Computed values

Within MACE-MPA-0+D3(BJ) (machine-learned potential), AlCdPS [R3m, rhombohedral] (remark: without LO-TO splitting) is found to have a highest phonon wavenumber at q = 0 (without LO–TO splitting) of 402 cm⁻¹. Within PBEsol, TaNb3Au2 [Amm2] is found to have a theoretical band gap Eg of 0.00 eV. SnHfLaNaO6 [R3, rhombohedral] was studied in SCAN+rVV10, where its conduction-band effective mass equals 0.66 m0. Within mTASK, AlInSe3 [C2/m, monoclinic] is found to have a conduction-band effective mass of 0.70 m0. Within SCAN+rVV10, Ga2InB2P5 [R3m, rhombohedral] is found to have a hole effective mass (harmonic mean over directions) of 0.337 m0. Mo2Ta2CN [Imm2, orthorhombic] was studied in BEEF-vdW, where its near-Fermi-level density of states (DOS, window half-width ≈ 0.2 eV) equals 0.459 states/eV per atom. Within PET-OMat-S (machine-learned potential), B3PSb2 [P3m1] is found to have a V/N of 16.1 A^3/atom. Within M06-SX, Zn2CdBe2S5 [R3m, rhombohedral] (+1% isotropic strain within the (11-20) plane) is found to have a theoretical lowest direct band-gap energy E_dir of 3.265 eV. Sr5Sb2OTe [P4/mmm, tetragonal] was studied in r²SCAN, where its E_f equals -1.85 eV atom⁻¹. CdZrZn [P4/nmm] was studied in r2SCAN+SOC, where its V/N equals 19.4 A^3/atom. Within r²SCAN, Ta2Se3 [P21/m, monoclinic] (+1.2% isotropic strain within the (100) plane) is found to have a near-Fermi-level density of states (DOS, window half-width ≈ 0.2 eV) of 0.407 states/eV per atom, a strain energy of 2.736 meV atom⁻¹ and a mean in-plane stress (negative in compression) of 1.718 GPa. MgMoN2 [P63/mmc] (+3% biaxial strain in the (0001) plane) was studied in HSE12, where its theoretical band gap Eg equals 0.83 eV. Within HSE06, Y10PN [P2/m, monoclinic] (+1% isotropic strain within the (001) plane) is found to have a near-Fermi-level density of states (DOS, window half-width ≈ 0.4 eV) of 0.995 states/eV per atom, a strain energy of 2.317 meV atom⁻¹ and a mean in-plane stress (negative in compression) of 1.166 GPa. Within PBEsol, Al2BaSe2Te2 [Cccm, orthorhombic] (-2% strain applied along the [100] axis) is found to have a static εr of 10.3. HRhS2 [Pmn21, orthorhombic] was studied in BEEF-vdW, where its conduction-band effective mass equals 0.32 m0. Within r²SCAN, Nb2O5 [C2/m, monoclinic] is found to have a largest Nb–ligand distance in the first coordination shell of 2.138 Å. Ag2Ir2Ca3BaN2 [Fmmm, orthorhombic] was studied in PBEsol, where its near-Fermi-level density of states (DOS, window half-width ≈ 0.4 eV) equals 0.375 states/eV per atom, its GH equals 41.20 GPa, its Hill-averaged Young's modulus equals 105.6 GPa, its highest phonon frequency at q = 0 for the cell used in the calculation equals 904.8 cm⁻¹, its mixing enthalpy with respect to P4/mmm Ba2IrAgN and P4/mmm Ca2IrAgN equals 45.72 meV atom⁻¹ and its polycrystalline Poisson's ratio ν (Hill average) equals 0.282. Zn4CuAu [C2/m, monoclinic] was studied in vdW-DF-cx, where its near-Fermi-level density of states (DOS, window half-width ≈ 0.2 eV) equals 0.234 states/eV per atom. OsAlO4 [P21/c] was studied in PBEsol, where its density equals 7.939 g/cm³, its ⟨dNN⟩ equals 1.907 Å, its a-axis lattice constant equals 5.336 Å, its lattice parameter b equals 4.461 Å, its lattice parameter c equals 5.370 Å and its angle between the a and c axes of the conventional cell equals 113.0 degrees. In2WTi5 [I4/mmm, tetragonal] was studied in HSE06, where its theoretical band gap Eg equals 0.00 eV. Within PET-OMat-S (machine-learned potential), Al2Ti3 [R-3m, rhombohedral] is found to have an E_f of -0.30 eV atom⁻¹. Ti3Te [Pm-3n] was studied in r²SCAN, where its polycrystalline Poisson's ratio ν (Hill average) equals 0.421. Within GLLB-SC, Cd3MgSeS3 [Amm2, orthorhombic] is found to have a conduction-band effective mass of 0.18 m0. Within r²SCAN, Au2Ag8InSb [C2/m] (at 10 GPa) (remark: without LO-TO splitting) is found to have a highest phonon wavenumber at q = 0 (without LO–TO splitting) of 188 cm⁻¹. Within LDA, Sn3Ga3AuCu2Zr3 [P-1, triclinic] (remark: doubtful: it includes the strain energy of another functional's geometry) is found to have an E_f of -0.42 eV atom⁻¹. Within r²SCAN, PdHfSi [Pnma, orthorhombic] is found to have a V/N of 16.0 A^3/atom. In experiments on PdHfSi (Pnma), the volume is 16.05 Å³/atom (diffraction). K2CaCdSb2 [P-4m2] was studied in PET-MAD-S 1.6 (machine-learned potential), where its min. optical phonon freq. at Γ (imag. as negative) equals 70.94 cm⁻¹. Ti2Si [P-62m, hexagonal] was studied in PBEsol, where its intrinsic resistivity at 300 K equals 27.8 micro-ohm cm. Within LDA, GaHg2AgTe4 [I-42m, tetragonal] (-2.4% isotropic strain within the (001) plane) is found to have a V/N of 31.1 A^3/atom. Within PBEsol, Ge2SiC [P-4m2, tetragonal] (at 3 GPa) is found to have a theoretical band gap Eg of 0.00 eV. CoZr2 [I4/mcm, tetragonal] was studied in PBEsol+DMFT, where its maximum long-time d-shell magnetic moment in the paramagnetic phase equals 0.164 μB, its largest unscreened (instantaneous) d-shell local moment equals 1.443 μB and its quasiparticle mass enhancement factor m*/mb equals 1.132. Within MS1, Ta3N2S [P63/mmc] is found to have a near-Fermi-level density of states (DOS, window half-width ≈ 0.4 eV) of 0.500 states/eV per atom.